Calculated properties

Li8GeO6 (#148), (0001) biaxial strain, ε = -0.8% by PBEsol -> a-axis lattice constant 5.289 angstrom, cell length c 14.76 angstrom, density 3.123 g/cm3, avg. NN distance rNN 1.903 angstrom, shortest Ge–neighbor distance in the first coordination shell 1.952 angstrom, distance from germanium to the furthest atom in its first coordination sphere 1.952 angstrom
HfZr3O8 (I-42m) by PBEsol -> a-axis lattice constant 5.063 angstrom, cell length c 10.35 angstrom, density 7.263 g/cm3, avg. NN distance rNN 2.069 angstrom, shortest Hf–neighbor distance in the first coordination shell 2.064 angstrom, distance from hafnium to the furthest atom in its first coordination sphere 2.064 angstrom
FeCoO2 (#123), (001) biaxial strain, ε = +1.5% by PBEsol (remark: not the ground state) -> a-axis lattice constant 3.034 angstrom, cell length c 4.127 angstrom, density 6.415 g/cm3, avg. NN distance rNN 2.063 angstrom, shortest Fe–neighbor distance in the first coordination shell 2.063 angstrom, distance from iron to the furthest atom in its first coordination sphere 2.146 angstrom
SnGe2N4 (#6) by PBE -> a-axis lattice constant 8.270 angstrom, unit-cell edge length b 3.225 angstrom, cell length c 8.329 angstrom, density 5.426 g/cm3, avg. NN distance rNN 1.894 angstrom, conventional unit-cell parameter β 118.2 degrees
LaYTa2O8 (#3), (010) biaxial strain, ε = -2% by PBEsol -> a-axis lattice constant 5.094 angstrom, unit-cell edge length b 5.672 angstrom, cell length c 5.271 angstrom, density 7.882 g/cm3, avg. NN distance rNN 1.979 angstrom, shortest Ta–neighbor distance in the first coordination shell 1.868 angstrom
Na5LiSe6 (P-62m), -1.6% uniaxial strain along [001] by PBEsol -> a-axis lattice constant 7.860 angstrom, cell length c 5.492 angstrom, density 3.407 g/cm3, avg. NN distance rNN 2.697 angstrom, shortest Na–neighbor distance in the first coordination shell 2.931 angstrom, distance from sodium to the furthest atom in its first coordination sphere 3.069 angstrom
HgPbS2 (#123) by PBEsol -> a-axis lattice constant 4.027 angstrom, cell length c 5.664 angstrom, density 8.529 g/cm3, avg. NN distance rNN 2.832 angstrom
NbWGeSi3 (Amm2), +3.6% biaxial strain in the (100) plane by PBEsol -> a-axis lattice constant 4.561 angstrom, unit-cell edge length b 4.770 angstrom, cell length c 8.365 angstrom, density 7.915 g/cm3, avg. NN distance rNN 2.657 angstrom, shortest Nb–neighbor distance in the first coordination shell 2.650 angstrom
Ba2MnCrO6 (P4/mmm) by PBEsol (remark: not the ground state) -> a-axis lattice constant 3.895 angstrom, cell length c 7.834 angstrom, density 6.673 g/cm3, avg. NN distance rNN 2.104 angstrom
Cd6Se5Te (#8), (100) biaxial strain, ε = +0.8% by LDA -> a-axis lattice constant 22.14 angstrom, unit-cell edge length b 4.344 angstrom, cell length c 7.096 angstrom, density 5.823 g/cm3, avg. NN distance rNN 2.626 angstrom, shortest Te–neighbor distance in the first coordination shell 2.744 angstrom
orthorhombic platinum silicide by PBE -> a-axis lattice constant 5.661 angstrom, unit-cell edge length b 3.635 angstrom, cell length c 5.995 angstrom, density 12.02 g/cm3, avg. NN distance rNN 2.443 angstrom, shortest Si–neighbor distance in the first coordination shell 2.443 angstrom [lab value: a = 5.577 Å (diffraction, on the paper's own axes), density 12.4 g/cm³ (MnP type)]
Mg4SnSiO8 (#156) by r²SCAN -> a-axis lattice constant 6.014 angstrom, cell length c 5.013 angstrom, density 3.935 g/cm3, avg. NN distance rNN 1.857 angstrom